DFT results

orthorhombic Ca₂MgPd₂ (Immm, orthorhombic) by r2SCAN => volume 22.6 Å3/atom
cubic ZrFe₄Au (F4̄3m, cubic) by HSE06 => volume 14.8 Å3/atom
tetragonal K₄TeSe (P4/mmm, tetragonal) by r²SCAN+rVV10 => volume 40.8 Å3/atom
monoclinic Cu2GeS3 (Cc), -0.75% biaxial strain in the (001) plane by r²SCAN+D3(BJ)-ATM => volume 17.9 Å3/atom
rhombohedral PtF₃ (R3̄c, rhombohedral) by r2SCAN => volume 13.7 Å3/atom
tetragonal Ta₂Si (I4/mcm, tetragonal), (110) in-plane biaxial strain of -1.2% by PBEsol => volume 15.6 Å3/atom
tetragonal ZrAgGa₂ (P4/mmm, tetragonal), (001) in-plane biaxial strain of +1.5% by PBEsol => volume 17.3 Å3/atom
monoclinic Ge₃Si₆C (Cm, monoclinic), -1.5% [001] uniaxial strain by r²SCAN+rVV10 => volume 18.5 Å3/atom
orthorhombic ZnSiO₃ (Ibam, orthorhombic) by PBEsol => volume 14.0 Å3/atom [experiment: ZnSiO3 (C2/c): volume = 11.05 Å³/atom (diffraction)]
monoclinic Cd₃HgTe₄ (Pm, monoclinic) by r²SCAN+rVV10 => volume 34.7 Å3/atom
Mg3SOSe (Cc) by r2SCAN => volume 19.3 Å3/atom
orthorhombic Zr₂Ta₂CoIrSi₄ (C222, orthorhombic) by PBEsol => volume 15.9 Å3/atom
monoclinic BaSr₂Au₃O₆ (C2/m, monoclinic) by SevenNet-0 (machine-learned potential) => volume 21.6 Å3/atom
orthorhombic Al₂PAs (Pmn2₁, orthorhombic) by PET-OMAD-S (machine-learned potential) => volume 21.6 Å3/atom
orthorhombic Ba₂Zn₂SiPb (Amm2, orthorhombic) by optB88-vdW => volume 31.1 Å3/atom
cubic HfTi₃CN₃ (Pm3̄m, cubic) by LDA => volume 9.8 Å3/atom
post-perovskite MgGeO3 (Cmcm) by MACE-MPA-0+D3(BJ) (machine-learned potential) => volume 9.2 Å3/atom [experiment: MgGeO3 (C2/c): volume = 10.88 Å³/atom (293 K, diffraction)]
monoclinic Zn₂Sn₂P₃As (C2, monoclinic) by r2SCAN => volume 23.2 Å3/atom
rhombohedral Ga₄AlP₃Sb₂ (R3m, rhombohedral) by r²SCAN+SOC => volume 23.6 Å3/atom
monoclinic Na₂SnZrSe₃S (Pm, monoclinic) by r2SCAN => volume 24.2 Å3/atom
orthorhombic WMo₂Si₆ (C222, orthorhombic) by PBEsol => volume 13.3 Å3/atom
triclinic CsRb₃As₄H₄ (P1, triclinic) by r2SCAN => volume 27.2 Å3/atom
orthorhombic CaLaNi (Cmcm, orthorhombic) by r²SCAN+rVV10 => volume 29.0 Å3/atom
orthorhombic NiCo₃ (Pmmm, orthorhombic) by EAM (force field) => volume 11.1 Å3/atom
orthorhombic In₅As₂Sb₃ (Imm2, orthorhombic), (001) in-plane biaxial strain of -4.5% by PBEsol => volume 30.5 Å3/atom
Ti2CSi (P63/mmc), +1% biaxial strain in the (0001) plane by optB86b-vdW => volume 13.0 Å3/atom
orthorhombic Ta₂O₅ (Cmmm, orthorhombic) by SevenNet-0 (machine-learned potential) => volume 14.1 Å3/atom [experiment: Ta2O5 (Pmmm): volume = 12.73 Å³/atom (diffraction)]
half-Heusler LiZnAs (F4̄3m, cubic) by r2SCAN => volume 17.2 Å3/atom
trigonal BaSbAsO₆ (P312, trigonal), at 4 GPa by SevenNet-l3i5+D3(BJ) (machine-learned potential) => volume 14.3 Å3/atom
trigonal In₂GaP₃ (P3m1, trigonal), (0001) in-plane biaxial strain of -2.25% by r2SCAN => volume 23.1 Å3/atom
rhombohedral Hg₂Cd₂S₃Te (R3m, rhombohedral) by PET-OMat-S (machine-learned potential) => volume 28.8 Å3/atom
In5NP3As (Imm2) by GFN1-xTB (tight binding) => volume 24.7 Å3/atom